Calculated properties

As measured, unstrained Ga2O3 (β, monoclinic, C2/m) has a smallest direct gap of 4.76 eV. When Ga2O3 (R-3, #148) (same cell size and shape as Al2O3) is calculated with evGW@r2SCAN, the calculated minimum direct band gap is 7.359 eV.
When ordered W0.75Mo0.25S1.25Se0.75 (P3m1, #156) (+0.8% uniaxial deformation along [11-20]) is calculated with B3LYP, the calculated minimum direct band gap is 1.854 eV.
When ScAlSi2O7 (C2, #5) (same cell size and shape as LuAlSi2O7) is calculated with r²SCAN, the calculated minimum direct band gap is 4.927 eV.
When CdZnGeO4 (Imma, #74) (same cell size and shape as CdZnSnO4) is calculated with revM11, the calculated minimum direct band gap is 7.353 eV.
We ran WC on CsKPdCl4 (Pmmm) (+3% biaxial strain in the (001) plane) and found that its calculated minimum direct band gap is 1.597 eV.
When PbZn3Se4 (R3m) is calculated with HISS+SOC, the calculated minimum direct band gap is 1.912 eV and the hole effective mass m_h* harmonically averaged over directions is 0.466 mₑ.
In the lab, unstrained LaPO4 (P21/c) shows a band gap of 8.7 eV. When LaPO4 (I4_1/a, #88) (same cell size and shape as LaAsO4) is calculated with HSE06, the calculated minimum direct band gap is 6.486 eV.
We ran HSE06+D3(BJ) on Si2Sb2TeSe5 (P1) (at 1 GPa) and found that its calculated minimum direct band gap is 0.781 eV.
When CsZnSb (R3m, #160) is calculated with LDA, the calculated minimum direct band gap is 0.301 eV.
In experiments on unstrained SnO2 (P42/mnm), the band gap is 3.6 eV (bulk). When rutile SnO2 (P4_2/mnm, #136) (-1% uniaxial deformation along [001]) is calculated with HSE06, the calculated minimum direct band gap is 2.978 eV, the total energy per atom referenced to zero strain is 1.471 meV atom⁻¹ and the applied uniaxial stress (σ > 0 for tension) is -3.504 GPa.
When NaCdSb (P63/mmc) is calculated with LC-ωPBE, the calculated minimum direct band gap is 5.031 eV.
We ran LDA on ScTaO4 (I4_1md, #109) and found that its calculated minimum direct band gap is 3.407 eV.
As measured, unstrained BAs (zinc blende, F-43m) has a smallest direct gap of 4.12 eV (300 K, spectroscopic ellipsometry). We ran r²SCAN on wurtzite BAs (under biaxial strain of +0.5% in the (10-10) plane) and found that its calculated minimum direct band gap is 2.396 eV.
We ran ωB97X on B4PAs2Sb (Pmm2, #25) (under biaxial strain of -0.5% in the (100) plane) and found that its calculated minimum direct band gap is 5.901 eV.
We ran PBE0 on ordered In0.4Ga0.6As0.8Sb0.2 (R3m, #160) and found that its calculated minimum direct band gap is 0.705 eV.
Measurements on unstrained BaTa2O6 (tetragonal, P4/mbm) find a band gap of 3.8 eV. We ran HISS on BaTa2O6 (P-31m, #162) (under biaxial strain of +1.5% in the (11-20) plane) and found that its calculated minimum direct band gap is 6.947 eV.